* Nb₄WSi (P4/mcc): PBEsol computed bandgap 0.00 eV
* GeGaSbTe₄, 2D slab, isotropic in-plane strain of +2.4%: RPBE+SOC (remark: doubtful) ionisation energy 5.00 eV
* GeZrO₄ (R3̄m): rSCAN computed bandgap 2.01 eV
* ScNbPS₂ (R3m), (0001) in-plane biaxial strain of -1.5%: PBE+D3(BJ) a-axis lattice constant 3.451 Å, c-axis length 26.45 Å, mass density 4.254 g/cm³, mean nearest-neighbour distance 2.474 Å, minimum first-shell distance around P 2.513 Å, maximum first-shell P–neighbour separation r_max 2.643 Å
* ScSbSeTe₂ (Cm): r²SCAN+rVV10 hole effective mass (harmonic mean over directions) 0.403 m0
* Sc₄InN₅ (R3̄m): PET-MAD-S 1.6 (machine-learned potential) (remark: without LO-TO splitting) ω_max(Γ) 669 cm-1
* Y₂Ni₂SiTe (R3m), -3% biaxial strain parallel to (0001), zero out-of-plane strain: LDA computed direct band gap 0.706 eV
* BaSrHf₂O₆ (P4/mmm): revTPSS me* 0.47 m0
* hcp zinc (P6₃/mmc), (112̄0) in-plane biaxial strain of +2.25%: r2SCAN (remark: without LO-TO splitting) ω_max(Γ) 133 cm-1 [observed: unstrained Zn (hcp, P63/mmc): highest zone-centre phonon = 4.57 THz (80 K, Γ3+ mode)]
* In5AlN6 (P31m): r2SCAN me* 0.08 m0
* WMoS₂Te₂ (P6̄m2), -3% [11̄00] uniaxial strain: rVV10 (remark: without LO-TO splitting) ω_max(Γ) 388 cm-1
* InGaAl₂O₆ (Cm): r2SCAN computed direct band gap 3.277 eV
* Co₂NiFe (I4/mmm): PBEsol atomic volume 10.6 A^3/atom
* In2GeSiO7 (Cm): PBE+D3(BJ) computed direct band gap 2.588 eV
* L12 Ni₃Fe (Pm3̄m), (110) in-plane biaxial strain of +2.4%: SevenNet-l3i5 (machine-learned potential) atomic volume 11.4 A^3/atom [observed: unstrained Ni3Fe (Pm-3m): volume = 11.14 Å³/atom (diffraction)]
* Al₂PAs (Cm), (001) in-plane biaxial strain of +1.6%: GFN1-xTB (tight binding) atomic volume 21.9 A^3/atom
* TlAlZr2O6 (Amm2): PBE atomic volume 18.6 A^3/atom
* Al₄P₃As (Amm2): LDA computed bandgap 1.26 eV
* MgZn3O4 (P3m1), +3% biaxial strain in the (0001) plane, other dimensions held: rigid-ion Morse (force field) strain energy per atom 20.15 meV/atom, average in-plane normal stress (+ tensile, − compressive) 8.520 GPa
* PbGe₅ (P2₁): LAK (remark: doubtful: it includes the strain energy of another functional's geometry) E_f 0.34 eV per atom
* Ta₃Re₇ (P3m1): r2SCAN a-axis lattice constant 2.784 Å, c-axis length 23.51 Å, mass density 19.44 g/cm³, mean nearest-neighbour distance 2.716 Å
* Hg5S3Se2 (Cm): PET-OMat-S (machine-learned potential) atomic volume 28.5 A^3/atom
* CuGaCd (Pmmm): PET-OMAD-S (machine-learned potential) E_f 0.01 eV per atom
* Cu₂ScAlO₄ (C2/m): PBE computed bandgap 1.91 eV